First-principles data

According to SevenNet-0 (machine-learned potential), Hf<sub>2</sub>NbGeO<sub>8</sub> (C2/m) has a ΔH<sub>f</sub> of -2.63 eV per atom.
At the PBE level, BaSrMn2O6 (P-6m2) (-1.2% uniaxial strain along [1-100]) (remark: not the ground state; doubtful: the gap is so narrow that the bands may be inverted) shows a hole eff. mass (directional harmonic avg.) of 3.043 m_0.
Measurements on unstrained ReCrO4 (C2/m) find a volume of 10.23 Å³/atom (diffraction). At the MACE-MPA-0 (machine-learned potential) level, ReCrO4 (Immm) (+0.75% uniaxial strain along [001]) shows a cell volume per atom of 10.9 A^3/atom.
At the PBE level, gallium(III) arsenide (-1.5% uniaxial strain along [111]) shows a strain energy of 2.124 meV atom⁻¹ and a σ (uniaxial, tension positive) of -1.808 GPa.
According to r2SCAN, Ni<sub>2</sub>Cu<sub>3</sub>Al<sub>3</sub> (C2/m) has a ΔH<sub>f</sub> of -0.30 eV per atom.
At the PET-OMat-S (machine-learned potential) level, Al2GaInN4 (No. 111) (uniaxially strained by +1.6% along [001]) shows a cell volume per atom of 12.2 A^3/atom.
According to PET-OMat-S (machine-learned potential), Ba<sub>2</sub>Fe<sub>4</sub>P<sub>3</sub>Br<sub>3</sub> (Amm2) has a ΔH<sub>f</sub> of -0.64 eV per atom.
At the PBEsol level, antifluorite potassium monoxide (Fm-3m) (+1.6% uniaxial strain along [111], other dimensions held) (remark: without LO-TO splitting) shows a maximum zone-center phonon frequency (no LO-TO splitting) of 202 cm⁻¹.
At the PBEsol level, HfWCSi (R3m) (-3% biaxial strain in the (0001) plane) shows a (0001) out-of-plane strain of 3.834 %.
According to WC, NbW<sub>6</sub> (C2/m) (+1% biaxial strain in the (001) plane) has a density of states within about 0.2 eV of the Fermi energy of 0.382 states/eV per atom.
At the PBE level, Ge<sub>2</sub>SiC (Pmm2) (-1% uniaxial strain along [010]) shows a lattice parameter a of 3.211 angstrom, a unit cell dimension b of 3.772 angstrom, a c-axis lattice parameter of 5.369 angstrom, a mass density of 4.733 g/cm³, a mean NN distance of 2.077 angstrom and a minimum first-shell coordination distance d<sub>min</sub> of Ge of 2.116 angstrom.
According to PBE, TaCo<sub>2</sub> (Fd-3m) has a density of states within about 0.2 eV of the Fermi energy of 1.473 states/eV per atom, a spin polarization P close to the Fermi level of -9.40 % and a maximum local spin moment of 0.178 μB.